crystal  space group  system  observed  functional  remark  volume [Å³ per atom]
Co2 Fe3 Rh1  Pmma  +1.6% uniaxial strain along [001]  -  DFT (PBE)  -  12.3
Ni2 O4 Pd1 Pt1  C2/m  -1.2% biaxial strain in the (100) plane  -  DFT-LDA  -  10.0
Al1 Mg5  P2/m  -  -  DFT (PBEsol)  -  21.3
Al1 N6 Nb4 V1  P3m1  -  -  DFT (PBEsol)  -  9.8
Ge2 Pd1 Pt1  Pmn2₁  at 5 GPa  -  PET-OMat-S (machine-learned potential)  -  16.2
ordered In₀.₇₅Ga₀.₂₅As  Pmm2  -1% biaxial strain in the (001) plane  -  SevenNet-0 (machine-learned potential)  -  27.8
Hf2 Se8 Si1 Zr1  Amm2  at 1.5 GPa  -  PET-MAD-S 1.6+D3(BJ) (machine-learned potential)  -  24.2
Au2 Ba1 Mn1  P4/mmm  -0.5% biaxial strain in the (110) plane  -  SevenNet-0 (machine-learned potential)  -  24.5
Ag2 Al5 Ni1  Pmm2  -  -  PET-OMat-S (machine-learned potential)  -  15.6
Mo1 S5 Zr1  Pm  at 2 GPa  -  GFN1-xTB (tight binding)  -  22.2
Mn3 Ni1  Pm3̄m  -  -  PET-OMat-S (machine-learned potential)  not the ground state  11.3
Co1 Si1 V1  F4̄3m  -  Co1 Si1 V1 (Pnma): volume = 12.23 Å³/atom (293 K, diffraction)  r2SCAN meta-GGA  -  13.0
Co6TiSiGe5  P6mm  -0.75% uniaxial strain along [0001]  -  SevenNet-l3i5 (machine-learned potential)  -  12.8
rock salt hafnium carbide  Fm3̄m  -  -  DFT (PBE)  -  12.6
M-type lutetium tantalate  -  at 5 GPa  LuTaO4 (P2/c) at ambient pressure: volume = 11.92 Å³/atom (diffraction)  DFT (PBE)  -  11.9
Ge1 O6 Si2  C2  -  -  DFT (PBEsol)  -  13.1
As2 Ga3 P1  P3m1  -0.75% biaxial strain in the (0001) plane  -  DFT (PBE)  -  22.4
Cu2BiS3  P21/c  -  -  DFT (PBEsol)  -  21.0
Mg4CBr4  I4/mmm  -  -  SevenNet-l3i5 (machine-learned potential)  -  20.4
ordered W₀.₅Mo₀.₅O₃  P4/mmm  -  -  DFT-LDA  -  13.4
B2 ZrPd  -  -  -  DFT (PBE)  -  18.8
Ag2 Si2 Sr1  I4/mmm  -  volume = 20.11 Å³/atom (diffraction)  PET-MAD-S 1.6 (machine-learned potential)  -  20.2
ordered Cd₀.₂₅Zn₀.₇₅Se₀.₅Te₀.₅  Pm  at 0.5 GPa  -  Stillinger-Weber (force field)  -  26.5
trigonal Te  P3121  -  volume = 33.77 Å³/atom (diffraction)  PBE+D3  -  33.4